Calculated properties

Sc-Tl compound Sc$_{5}$Tl$_{3}$ [P4/mmm] | MACE-MPA-0 (machine-learned potential) (remark: doubtful: it relaxed to a cell whose proportions differ from the given one's by over 8%) | bulk modulus K 60 GPa
hafnium nitride HfN [P6$_{3}$/mmc], starting from the NiAs-type structure | MACE-MPA-0 (machine-learned potential) | volume 12.0 Å³/atom [lab value: HfN (Fm-3m): volume 11.53 Å³/atom (diffraction)]
wurtzite-derived Zn$_{2}$PN$_{3}$, uniaxial [100] strain of -1.2% | HSE | calculated band-gap energy 4.18 eV [lab value: unstrained Zn2PN3 (Cmc21): band gap 3.8 eV (powder, 295 K, diffuse reflectance)]
Ga2In2P3As [Cmm2], Cmm2 order | PET-OMAD-S (machine-learned potential) | volume 23.3 Å³/atom
Co-Ag compound Co$_{6}$Ag [C2/m] | GGA-PBEsol | calculated band-gap energy 0.00 eV
Ge$_{2}$SnSSe$_{2}$ [P-3m1] | GGA-PBEsol | ΔH$_{f}$ -0.30 eV atom⁻¹
Lu-Pd-Ni compound Lu$_{3}$PdNi$_{2}$ [P4/mmm], biaxially strained by +2% in the (100) plane | HSE | volume 19.4 Å³/atom
Cr8InGa [P4/m], +1.5% shear strain between [110] and [001] | r²SCAN | net spin moment 0.00 μ_B/atom
LaCO [C2/m] | optPBE-vdW (remark: doubtful) | hole effective mass (harmonic mean over directions) 2.144 m_0
Fe-Ir compound FeIr$_{7}$ [Fm-3m] | BEEF-vdW (remark: not the ground state) | net spin moment 0.48 μ_B/atom
Ca2Ni2Al [Immm] | RPA@r²SCAN | ΔH$_{f}$ -0.27 eV atom⁻¹
Zr-Pd-In-Bi compound Zr$_{2}$Pd$_{2}$InBi [I-42d] | PET-OMAD-S (machine-learned potential) | lowest Γ-point phonon frequency excluding acoustic modes (imaginary reported as negative) 78.92 cm-1